Computed values

η-AuSn4 (Ccce), (110) facet, 8.7 Å film; PBEsol; calculated band gap 0.00 eV
γ-InSe (R3m); PBE+D3; calculated band gap 0.21 eV [observed: band gap = 1.35 eV (at an unstated temperature, from exciton peaks in transmission)]
La3Pb7 (Cmmm), (010) facet, 13.0 Å film; r2SCAN; calculated band gap 0.00 eV
SrH2 (Fm-3m), (111) facet, 6.8 Å film; PBE; calculated band gap 2.18 eV
Ga2O3, (100) film, about 12 Å thick; PBEsol+D3(BJ); calculated band gap 2.19 eV
GaAlN2 (P3m1), (11-20) surface, 4.7 Å film; PBE+D4; calculated band gap 1.65 eV
fcc Ir (Fm-3m), (111) surface, 11.2 Å film; BLYP; calculated band gap 0.00 eV [observed: bulk Ir (Fm-3m): band gap = 0 eV (a metal, no gap)]
V3Sb2 (R-3m); LDA; calculated band gap 0.00 eV [observed: band gap = 0 eV (a metal, no gap)]
Si3CGe2 (P3m1), (11-20) facet, 3.6 Å film; LDA; calculated band gap 0.56 eV
NaI3O8 (P-4); r2SCAN; calculated band gap 3.74 eV
BaAgBi (P63/mmc), (11-20) facet, 7.4 Å film; r2SCAN (remark: doubtful: the gap is so narrow that the bands may be crossed or inverted); calculated band gap 0.03 eV
L12 CuPt3 (Pm-3m); LDA; calculated band gap 0.00 eV
SnGeSi (Cm), (010) facet, 6.3 Å film, hydrogen-capped; HSE06; calculated band gap 2.04 eV
Na2LiRh3O6 (C2/m); r2SCAN; calculated band gap 1.73 eV
GaB3SbP3 (R3m); HSE06 (remark: doubtful: the step to a band edge, which was taken from another method's bands, may not hold here); calculated band gap 0.00 eV
WZ AlAs, (10-10) facet, 10.5 Å film; rSCAN; calculated band gap 1.90 eV [observed: bulk AlAs (F-43m): band gap = 2.16 eV (298 K)]
α-CaF2; GW (G₀W₀@PBEsol); calculated band gap 10.45 eV [observed: band gap = 12.6 eV]
MgTe, (110) surface slab, about 12 Å thick, with S for the outermost Te; PBEsol; calculated band gap 0.56 eV
ordered Hf0.5Ti0.5C (Pmmn), (010) facet, 4.5 Å film; PBE; calculated band gap 0.00 eV
TiV2WO10 (Pmn21); PBE; calculated band gap 1.31 eV
CoPd (Pmmm); optB88-vdW; calculated band gap 0.00 eV [observed: Pd0.5Co0.5 (alloy): band gap = 0 eV (metallic, no gap)]
alpha-SnO (P4/nmm), freestanding sheet, 4 layers; rev-vdW-DF2; calculated band gap 0.50 eV [observed: SnO (P4/nmm): optical gap = 4.2 eV (nanostructure, 1 layer, electron energy-loss onset)]
In3Al2GaSe6, freestanding sheet; HSE06; calculated band gap 2.66 eV
Na3SbSeS3 (R3m); PBE; calculated band gap 1.66 eV
AlIn2GaN4 (Cm); PBEsol; calculated band gap 0.94 eV
CaPd2P2 (I4/mmm), (100) facet, 4.1 Å film; PBEsol; calculated band gap 0.00 eV [observed: bulk CaPd2P2 (ThCr2Si2 type, I4/mmm): band gap = 0 eV (a metal, no gap)]
rock-salt PbTe (Fm-3m), (110) facet, 4.6 Å film; HSE06@PBE; calculated band gap 1.63 eV [observed: bulk PbTe (NaCl type, Fm-3m): band gap = 0.29 eV (at L)]
ordered In0.5Ga0.5Se (R3m), freestanding sheet, 3 layers; LDA; calculated band gap 0.73 eV
antifluorite Na2Te, (311) facet, 8.7 Å film; PBE; calculated band gap 1.35 eV
InGaNAs (P3m1), (11-20) facet, 3.8 Å film; PBEsol; calculated band gap 1.76 eV
Na2MoO4 (Fd-3m); HSE06@PBE; calculated band gap 6.30 eV [observed: optical gap = 4.57 eV (absorption edge from [F(R)hv]^2 plot, UV-Vis diffuse reflectance)]
GeBiSbTe4 (P21/m), sheet, 1 layer; GLLB-SC; calculated band gap 1.55 eV [observed: bulk GeBiSbTe4 (trigonal, R-3m): band gap = 0.2 eV]